Simulation summary

* monoclinic Ti2MoWH2 [No. 8], neutral interstitial B, 24-atom cell: DFT-PBEsol D(E) averaged from about 0.4 eV below to about 0.4 eV above E_F 0.534 states/eV per atom
* cubic MnFeAuAl [No. 216], neutral Mn-site vacancy, 32-atom cell: DFT-PBEsol D(E) averaged from about 0.4 eV below to about 0.4 eV above E_F 0.656 states/eV per atom, DOS spin polarization near E_F -7.40 %, net μ_spin per cell 36.35 μ_B, highest spin moment of any atom 3.069 μ_B
* Ga4TeSe3 [P3m1], neutral H interstitial, 32-atom cell: PBE+D3(BJ) maximum atomic displacement in the host lattice 0.359 angstrom
* AlB2N3 [Imm2], (100) surface, 6.8 Å film: LAK (remark: doubtful: it includes the strain energy of another functional's geometry) specific surface energy 1.81 J m-2
* L21 ZrCo2Sn (110) surface, 8.8 Å film: r²SCAN+rVV10 (remark: doubtful: it includes the strain energy of another functional's geometry) specific surface energy 2.24 J m-2
* CoCl2, Li substituting for Co in a sheet, 14.3% Li: DFT-PBEsol electron work function 6.28 eV
* rock salt ZnO (001) surface [No. 225], 12.8 Å film: rigid-ion Morse (force field) specific surface energy 1.01 J m-2
* tetragonal LiMn2InTe4 [No. 121], neutral In-on-Mn antisite defect, 32-atom cell: DFT-r2SCAN average displacement of first-nearest-neighbor atoms away from the defect site 0.172 angstrom, maximum atomic displacement in the host lattice 0.174 angstrom
* tetragonal LaBiO2I2 [No. 99]: SevenNet-0+D3(BJ) (machine-learned potential) ΔE_f -2.12 eV atom⁻¹
* orthorhombic ordered Mg0.5Zn0.5O (010) surface [No. 26], 11.2 Å film: MACE-MPA-0 (machine-learned potential) specific surface energy 1.22 J m-2
* rhombohedral Co3NiSi4 [No. 146]: DFT-PBEsol D(E) averaged from about 0.4 eV below to about 0.4 eV above E_F 0.348 states/eV per atom
* CoNiGe2Si2 [R3m]: PET-OMat-S (machine-learned potential) elastic stiffness coefficient c44 36.78 GPa, Poisson's ratio (Voigt–Reuss–Hill average) 0.379, longitudinal sound velocity v_l (polycrystalline) 5.453 km/s, transverse elastic wave velocity in the polycrystal 2.409 km/s, Θ_D (elastic) 334.7 K
* monoclinic KAgSb2S4 (100) surface [No. 5], 17.1 Å film: DFT-r2SCAN nearest-neighbor distance averaged over all atoms 2.526 angstrom, separation of the film's two opposite outermost atomic planes 16.91 angstrom, shortest interatomic distance 2.409 angstrom
* HfZr2Ti3N6 [C2/m], (100) surface, 14.0 Å film: DFT-PBEsol D(E) averaged from about 0.2 eV below to about 0.2 eV above E_F 0.417 states/eV per atom
* orthorhombic Sb2Te3 [No. 62]: PET-OMat-S+D3(BJ) (machine-learned potential) lowest q = 0 optical phonon frequency ν_opt (minus sign if imaginary) 12.78 cm⁻¹
* wurtzite ZnS [No. 186]: DFT-PBEsol mean electronic dielectric constant ε_∞ 5.993, n_∞ (orientational average) 2.448, extraordinary minus ordinary refractive index 0.026 [measured: ZnS (phase not stated): electronic permittivity = 5.07 (300 K); ZnS (wurtzite, P63mc): size of the birefringence = 0.004 (single crystal, at 1400 nm); ZnS (zincblende, F-43m): refractive index = 2.36 (single crystal, n0)]
* trigonal GaVC2 [No. 156]: DFT-PBEsol a 3.394 angstrom, cell parameter along the c axis 9.452 angstrom, crystal density 5.096 g/cm³, nearest-neighbor distance averaged over all atoms 1.948 angstrom, shortest interatomic distance 1.877 angstrom
* tetragonal ordered Al0.5In0.5 [No. 123]: DFT-PBE volume 22.2 A^3/atom
* trigonal In2AlGaSSe3 [No. 156]: PBE+D3(BJ) a 3.832 angstrom, cell parameter along the c axis 16.39 angstrom
* Ca2SnPCl3 [P4/mmm], Se substituting for P, 1 in 4: DFT-r2SCAN D(E) averaged from about 0.4 eV below to about 0.4 eV above E_F 0.145 states/eV per atom
* rhombohedral ordered PbS0.5Se0.5 (11-20) surface [No. 166], 8.5 Å film: DFT-PBEsol EA 3.53 eV
* monoclinic Ga6P2AsSb3 [No. 6]: PBE+D3(BJ) calculated gap between the highest occupied and lowest unoccupied levels 0.022 eV
* B3 BeSe: PBE+D3(BJ) reciprocal of the direction-averaged inverse hole effective mass 0.357 m0
* Ruddlesden–Popper Sr3Ir2O7 [No. 68], neutral Sr-site vacancy (8-fold site), 48-atom cell: DFT-PBEsol (remark: doubtful) D(E) averaged from about 0.4 eV below to about 0.4 eV above E_F 0.570 states/eV per atom
* tetragonal KTaO3 [No. 123], neutral K-site vacancy, under -1% of biaxial strain in the (001) plane, 30-atom cell: HSE03 (remark: doubtful: the moment doesn't fit the electron count, so bands are partly filled on this k-mesh) calculated largest energy gap near the Fermi level 3.001 eV, calculated gap between the highest occupied and lowest unoccupied levels 0.000 eV, net μ_spin per cell 0.514 μ_B, highest spin moment of any atom 0.047 μ_B [measured: undoped KTaO3 (Pm-3m): band gap = 3.55 eV (295 K, spectroscopic ellipsometry)]
* FeAsS [P21/c], (010) surface, 11.2 Å film: DFT-HSE06 (remark: doubtful: the step to a band edge, which was taken from another method's bands, may not hold here) ionization energy 5.15 eV
* SrBiTe2F, neutral F-site vacancy in a sheet, 20-atom cell: DFT-PBEsol (remark: doubtful: the k-mesh, or the interpolation on it, may be too coarse) distance between the outermost atomic planes 12.20 angstrom, average displacement of first-nearest-neighbor atoms away from the defect site 0.155 angstrom, maximum atomic displacement in the host lattice 0.155 angstrom
* orthorhombic CoNiSi4 (100) surface [No. 59], 5.7 Å film: DFT-r2SCAN (remark: doubtful: it includes the strain energy of another functional's geometry) specific surface energy 1.82 J m-2
* trigonal In3PAs2 [No. 156]: DFT (LDA) calculated band gap E_g 0.00 eV [measured: In3PAs2 (alloy, F-43m): band gap = 0.7 eV (0 K, transmission edge and photoluminescence)]
* Cs2O, thin film exposing the (11-20) face, about 8 Å thick, with Rb for the outermost Cs: PBE+D3(BJ) ionization energy 1.83 eV
* hexagonal La3CuGeSe7 [No. 173]: r²SCANh calculated largest energy gap near the Fermi level 2.109 eV, calculated gap between the highest occupied and lowest unoccupied levels 2.109 eV [measured: band gap = 2.0 eV (hexagonal, approximate value)]
* monoclinic ordered Hf0.5Zr0.5N (010) surface [No. 12], 7.9 Å film: DFT-PBE electron work function 3.86 eV